Simulation summary

crystal	space group	system	lab value	functional	result
Th2C7	P-3m1	-	-	DFT (r2SCAN)	volume 13.0 Å³ per atom
Ga₃O₃(BO₃)	P6₃/m, hexagonal	-	-	DFT (r2SCAN)	density-of-states mass of the electrons 0.34 mₑ; electron mass in the lightest direction 0.33 mₑ; electron mass in the heaviest direction 0.35 mₑ; electrons' distance to the next band at their edge 2.66 eV; density-of-states mass of the holes 9.10 mₑ; hole mass in the lightest direction 4.95 mₑ
KH	Fm3̄m, cubic	-	volume = 23.15 Å³/atom (diffraction)	HSE06+D3	volume 20.9 Å³ per atom
GaAlS₃	Cc, monoclinic	-	-	hybrid DFT (HSE06)	theoretical band gap 3.45 eV
CaIrGeSi2	I4mm	-	-	DFT (r2SCAN)	net moment 0.00 μB per atom
BaSbO₃Br	R3̄, rhombohedral	-	-	hybrid DFT (HSE06)	theoretical least direct gap 4.18 eV
ErMg3	Pm-3m	-	-	PBEsol, quasi-harmonic to first order	mean linear thermal expansion at 300 K by PBEsol 17.1 10⁻⁶/K; mean linear thermal expansion from 300 to 1000 K by PBEsol 17.9 10⁻⁶/K; mean Grüneisen parameter at 300 K by PBEsol 1.29; thermal pressure coefficient at 300 K by PBEsol 2.13 MPa/K
Li₄P₂O₇	P1̄, triclinic	-	-	DFT (r2SCAN)	density 2.37 g/cm³; energy above competing phases -4 meV/atom; cohesive energy 5.08 eV/atom
double perovskite Ca₂GaTaO₆	-	-	-	DD-r2SCANH with spin-orbit coupling	excess of the least direct gap over the band gap by DD-r2SCANH 0.09 eV
Hf₂O₃F₂	Pmmn, orthorhombic	-	-	a learned potential, on a structure that the potential relaxed and DFT didn't	volume by a learned potential, on a structure that it relaxed and DFT didn't 13.79 Å³ per atom; formation energy by a learned potential, on a structure that it relaxed and DFT didn't -3.855 eV per atom; energy above rivals by a learned potential, on a structure that it relaxed and DFT didn't 102 meV per atom
NaIn₄Pb₃	P6̄m2, hexagonal	-	-	anisotropic Eliashberg theory in PBEsol	superconducting temperature by anisotropic Eliashberg theory 5.3 K
TaRuSi	Pnma, orthorhombic	-	-	DFT (r2SCAN)	energy of formation -0.71 eV per atom
Mg6SbPN2	P4/mmm	carriers: electrons	-	full matrix elements in PBEsol, on HSE06's bands	electron mobility from full matrix elements 270 cm²/(V s)
TlCa₂SbTe₄	Cmmm, orthorhombic	-	-	r2SCAN+rVV10	static permittivity 89.6
rhombohedral SbI3	R-3	-	-	r2SCAN+rVV10	hole mass in the heaviest direction 2.68 mₑ; holes' distance to the next band at their edge 0.52 eV; electrons' least distance to the next band, among the states near their edge 0.01 eV; holes' least distance to the next band, among the states near their edge 0.12 eV; mean mass of the heavier carrier 2.16 mₑ
UNi₂B₂	I4/mmm, tetragonal	-	-	DFT (r2SCAN)	volume 12.0 Å³ per atom
KSnAs	Pmn21	-	-	DFT (r2SCAN)	density 4.00 g/cm³; cohesive energy 2.78 eV/atom
WOCl4	I4	-	-	the Bethe-Salpeter equation (on r2SCAN's bands)	total oscillator strength of the first bright exciton 1.99 per nm³; height of the lowest singlet exciton above the lowest triplet 844.1 meV; best-polarised oscillator strength of the first bright exciton 3.0 per nm³; binding energy of the lowest singlet exciton by the Bethe-Salpeter equation 1.319 eV; height of the first bright exciton above the lowest singlet 195 meV
YTe	P6̄m2, hexagonal	-	YTe (Fm-3m): volume = 28.57 Å³/atom (diffraction)	DFT (PBEsol)	volume 28.4 Å³ per atom
Lu₃ScS₂Cl₄	P3m1, trigonal	-	-	r2SCAN+rVV10	net moment 0.00 μB per atom
CuBe2GaS4	I-4	-	-	DFT (r2SCAN)	density 3.55 g/cm³; energy above competing phases 16 meV/atom; cohesive energy 4.22 eV/atom
scheelite-type KTcO4	I41/a	-	-	DFT (r2SCAN)	net moment 0.00 μB per atom
RuIrSi₂	P2₁, monoclinic	-	-	DFT (r2SCAN)	energy of formation -0.58 eV per atom
MgPd₂Sn	Cmcm, orthorhombic	-	-	DFT (r2SCAN)	energy of formation -0.56 eV per atom